r²SCAN gives cubic Al1 Ga1 O3 (space group No. 221) a lowest optical-branch frequency at the BZ center (negative for an imaginary mode) of -354.9 cm⁻¹.

GGA-PBE gives tetragonal Bi1 Mn1 Na1 (space group No. 129) (ε_biax = +1.5% in the (110) plane) a reciprocal of the direction-averaged inverse hole effective mass of 0.238 m0, a largest local magnetic moment (spin contribution) of 3.732 μ_B, a strain energy E_s of 1.588 meV/atom and a mean in-plane stress σ_∥ (positive = tensile) of 0.710 GPa. In experiments on unstrained Bi1 Mn1 Na1 (P4/nmm), the ordered moment is 4.5 μB (for Mn, give or take 0.1, at 16 K, by neutron diffraction).

GGA-PBE predicts that monoclinic C1 Ge3 Si3 Sn1 (space group No. 8) (ε_[010] = +0.75%, uniaxial) has a lattice parameter a of 12.73 Å, a lattice constant b of 3.818 Å, a lattice constant c of 6.773 Å, a crystallographic density D_x of 4.436 g/cm³, a mean NN distance of 2.222 Å and a minimum distance from Sn to its nearest neighbors of 2.262 Å.

GGA-PBEsol predicts that tetragonal Bi2 O2 Se1 (space group No. 139) (ε_biax = +0.8% in the (110) plane) has a strain energy E_s of 1.075 meV/atom and a mean in-plane stress σ_∥ (positive = tensile) of 1.324 GPa.

GGA-PBE predicts that orthorhombic Ba1 Ca1 Hf2 O6 (space group No. 25) has a Debye temperature from elastic constants of 438.3 K.

rev-vdW-DF2 gives rhombohedral Ge1 S1 Sn1 Te1 (space group No. 160) (-3.6% biaxial (0001) strain at constant perpendicular cell length) a strain energy E_s of 25.29 meV/atom and a mean in-plane stress σ_∥ (positive = tensile) of -4.426 GPa.

RPBE predicts that tetragonal Al1 La2 O6 Ru1 (space group No. 123) (remark: doubtful: it includes the strain energy of another functional's geometry) has a formation energy from the elements of -2.4 eV per atom.

r²SCAN gives monoclinic Ag3 Al1 Cu3 Sn1 (space group No. 6) a formation energy from the elements of 0.0 eV per atom.

PW91 gives a two-dimensional (2D) nanosheet of Ge1 Sb2 Se1 Te3 (biaxial in-plane strain ε = +2.4%) (remark: doubtful) a VBM depth below vacuum of 5.2 eV.

GGA-PBE gives monoclinic C1 O8 Si3 (space group No. 12) a mean atomic volume of 8 Å³ per atom.

DFT-LDA gives rhombohedral Mg1 O2 Zn1 (space group No. 166) (-1.5% biaxial (0001) strain at constant perpendicular cell length) a computed band gap of 3.0 eV. Measurements on Mg0.5Zn0.5O (alloy) find a band gap of 4.5 eV (film, metastable solid solution).

DFT-LDA predicts that TeBr2 (space group P42/mnm) (at 4 GPa) (remark: doubtful: the gap is so narrow that the bands may be crossed or inverted) has a computed lowest direct band-gap energy E_dir of 0.623 eV.

rev-vdW-DF2 predicts that TlI (space group F-43m) has a relative energy E_rel vs. the CsCl-type polymorph of 176.0 meV/atom.

GGA-PBEsol gives fcc Co a density of electronic states g(E) within roughly 0.2 eV on either side of the Fermi level of 1.187 states/eV per atom, a mean Fermi velocity ⟨v_F⟩ of 3.687 10⁵ m/s, a degree of spin polarisation around E_F of -73.42 % and a largest local magnetic moment (spin contribution) of 1.685 μ_B. Measurements on Co (cubic close-packed (fcc), nanocrystalline, Fm-3m) find an ordered moment of 1.8 μB (film, 21.6 nm, for Co, 300 K, SQUID magnetometry).

GGA-PBEsol gives orthorhombic Ag1 Co1 Nb1 Ru1 (space group No. 47) a magnetic moment per atom of 0.2 μB/atom.

GGA-PBE gives CdZn3Te4 (space group Cm) (at 12 GPa) (remark: without LO-TO splitting) a highest Γ-point phonon frequency of 253 cm⁻¹.

DFT-LDA predicts that cubic Ni1 S1 (space group No. 225) (ε_[111] = +1.5%, uniaxial) has a density of electronic states g(E) within roughly 0.4 eV on either side of the Fermi level of 0.769 states/eV per atom and a largest local magnetic moment (spin contribution) of 0.000 μ_B. In experiments on unstrained Ni1 S1 (P63/mmc), the ordered moment is 1.5 μB (for Ni, just below the first-order magnetic transition).

GGA-PBE predicts that a two-dimensional (2D) nanosheet of Ga1 In1 S2 (keeping the InGaSe2 lattice) has a computed lowest direct band-gap energy E_dir of 1.434 eV.

DFT-LDA gives rhombohedral Hf2 Mg1 O6 Zn1 (space group No. 146) (remark: without LO-TO splitting) a highest Γ-point phonon frequency of 680 cm⁻¹.

revPBE+D3(BJ) gives GeSiO4 (space group Cmmm) (+1.6% uniaxial strain along [100]) a reciprocal of the direction-averaged inverse hole effective mass of 1.339 m0, a strain energy E_s of 3.119 meV/atom and a longitudinal stress in uniaxial tension (+) or compression (−) of 7.241 GPa.

PET-MAD-S 1.6 (machine-learned potential) gives layered LiCoO2 (space group R-3m) (-1.5% biaxial strain in the (11-20) plane) a mean atomic volume of 8 Å³ per atom. Measurements on unstrained LiCoO2 (R-3m) find a volume of 8.06 Å³/atom (diffraction).

rev-vdW-DF2 predicts that hexagonal As1 I3 (space group No. 173) (remark: without LO-TO splitting) has a highest Γ-point phonon frequency of 193 cm⁻¹. In experiments on As1 I3 (R-3), the highest zone-centre phonon is 216 cm⁻¹ (solid-state vibrational spectra).

revPBE+SOC predicts that ZrTiPb2 (space group Pmma) has a computed band gap of 0.0 eV.

GGA-PBEsol gives orthorhombic As1 Ga1 In3 P1 Sb2 (space group No. 25) (ε_[001] = -1%, uniaxial) a longest Ga–neighbour distance in the first coordination sphere of 2.617 Å and an average transverse strain of 0.351 %.